Computed values

- Mg4AlNbO8 in I-4, +2.25% shear strain between [001] and [100]: PBE ΔE vs. the undeformed cell 1.109 meV/atom, τ 1.219 GPa
- Ba4PdO6 in R-3c: LAK (remark: doubtful) me* 2.50 mₑ
- GaAlPSb in R3m: HSE06@PBE computed bandgap energy 0.89 eV
- ordered Al0.25In0.75N in Cm, -1.5% equibiaxial strain in (010): r2SCAN ΔE vs. the undeformed cell 5.685 meV/atom, mean in-plane stress σ∥ (positive = tensile) -4.074 GPa
- SnSeO4 in C2/c: PBEsol mass per unit volume 4.753 g/cc, mean NN distance 1.810 Å, a 8.102 Å, cell parameter along the b axis 5.161 Å, c lattice constant 8.938 Å, lattice parameter β (conventional cell) 101.9 °
- molybdenum phosphide (MoP) in P63/mmc, +3% uniaxial strain parallel to [1-100]: PBE mean atomic volume 14.8 Å3/atom [measured: unstrained MoP (P-6m2): volume 14.35 Å³/atom (diffraction)]
- ordered Zr0.25Ti0.75Si in Pm: LDA D(E) averaged from about 0.2 eV below to about 0.2 eV above EF 0.325 states/eV per atom
- MoSTe, sheet, +3% biaxial strain in its plane: SCAN (remark: doubtful) conduction band minimum below the vacuum level 3.78 eV
- FeCoNi in Imm2: LDA net magnetization 1.59 μB per atom [measured: Fe0.3333Co0.3333Ni0.3333 (alloy, Fm-3m): saturation moment per atom 1.7 μB (5 K, SQUID magnetometry)]
- chalcopyrite copper aluminum disulfide in I-42d: r2SCAN0 computed lowest direct band-gap energy E_dir 4.038 eV [measured: band gap 3.5 eV (optical absorption and thermoreflectance)]
- ordered W0.5Mo0.5Se2, sheet, uniaxial strain of +1.5% parallel to the shortest primitive vector: HSE06 conduction band minimum below the vacuum level 3.58 eV
- Pt4S5Te2Se, sheet, on the lattice of Sn4S5Te2Se: PBE (remark: doubtful) conduction band minimum below the vacuum level 4.27 eV
- Fe3Co10Pt in P3m1, -1% equibiaxial strain in (0001): PBEsol D(E) averaged from about 0.4 eV below to about 0.4 eV above EF 1.173 states/eV per atom, spin polarisation of the electronic states near the Fermi level -33.42 %, maximum atom-resolved spin moment 2.235 μ_B, ΔE vs. the undeformed cell 3.324 meV/atom, mean in-plane stress σ∥ (positive = tensile) -4.976 GPa
- CsLiH4SO5 in Cm, +1.5% equibiaxial strain in (001): PBE longest Li–neighbour distance in the first coordination sphere 2.015 Å, strain perpendicular to the (001) plane -1.294 %
- CdZn3S4 in P3m1, +2.4% uniaxial strain along [0001]: PBE (remark: without LO-TO splitting) ω_max(Γ) 316 cm⁻¹
- cubic cadmium sulfide in F-43m: PBE Poisson's ratio (Hill) 0.354, longitudinal sound velocity vl (polycrystalline) 4.086 km/s, transverse elastic wave velocity in the polycrystal 1.943 km/s, Debye characteristic temperature from elastic data 219.3 K [measured: CdS (P63mc): Poisson's ratio 0.364 (isotropic average of measured elastic constants); CdS (hexagonal, class 6mm, P63mc): transverse speed of sound 1800 m/s (piezoelectrically stiffened shear mode v4D); CdS (wurtzite, P63mc): longitudinal speed of sound 4.24 km/s, Debye temperature 215 K (calorimetric, low-temperature limit)]
- ordered Zr0.25Ti0.75N in R-3m: GFN1-xTB (tight binding) mean atomic volume 9.4 Å3/atom
- Rb6O2ClI in P4/mmm: PBE reciprocal of the direction-averaged inverse hole effective mass 1.029 mₑ
- TiPtTe4 in P2/m: rev-vdW-DF2 E_form -0.45 eV/atom
- 2H-silicon carbide in P63mc, +0.5% equibiaxial strain in (0001): PBE strain perpendicular to the (0001) plane -0.092 %
- Ga2S2Se in P-3m1: PBE+D3(BJ) mass per unit volume 4.129 g/cc, a 3.694 Å
- Al2AsSb in R3m, +2.4% biaxial strain in the (10-10) plane: LDA computed lowest direct band-gap energy E_dir 0.215 eV
- CdHgSeTe in Pmm2: HSE06 computed bandgap energy 0.21 eV
- CuFe in R-3m: MACE-MPA-0 (machine-learned potential) K0 139 GPa